Computed values

Crystal & Symmetry & Functional & Result & lab value \\
\hline
NiSb$_4$Y$_2$ & P-4m2 & r²SCAN & phonon-limited resistivity at 300 K along the best direction 21.01 μΩ cm & - \\
La$_3$Pt & Pnma & r²SCAN & net magnetic moment 0.00 μB per atom & - \\
CdI2-type S$_2$Si & P-3m1 & r²SCAN+rVV10 & density-of-states mass of the electrons 2.36 mₑ; electron mass in the lightest direction 0.27 mₑ; electron mass in the heaviest direction 4.33 mₑ; electrons' distance to the next band at their edge 3.67 eV; density-of-states mass of the holes 3.98 mₑ; hole mass in the lightest direction 0.41 mₑ & - \\
CaN$_4$Ti$_3$ & R-3m & anisotropic Eliashberg theory in r²SCAN & superconducting temperature by anisotropic Eliashberg theory in r2SCAN 6.1 K & - \\
C$_3$Mo$_2$Sc$_2$ & C2/m & r²SCAN & net magnetic moment 0.00 μB per atom & - \\
GaLa$_3$O & Pm-3m & PBEsol & formation energy -1.43 eV per atom & - \\
Ba$_2$BiS$_4$Tl & C2/m & HSE06 & calculated least direct gap 1.98 eV & - \\
Na$_2$Se$_4$SnSr & Fmm2 & G0W0@r²SCAN, before the exciton & calculated band gap by G0W0, before the exciton 3.01 eV & - \\
KNa2Li(SO4)2 & P-3 & r²SCAN & strongest infrared line 1096 cm⁻¹; strength of the strongest infrared line 2855 km/mol per formula unit; strength per volume of all the infrared lines 38.71 km/mol per Å³; share of the strongest infrared line in the strength of all 44 %; highest vibration at Γ, without the longitudinal shift 1214 cm⁻¹ & - \\
SZn & P4$_2$/mnm & HSE06 & calculated band gap 3.42 eV & SZn (phase not stated): band gap 3.6 eV (bulk) \\
SnTaS2 & P63/mmc & r²SCAN+rVV10 & volume 20.8 Å³ per atom & volume 20.49 Å³/atom (diffraction) \\
Cs$_2$S$_4$W & P3m1 & r²SCAN+rVV10 & formation energy -1.11 eV per atom & - \\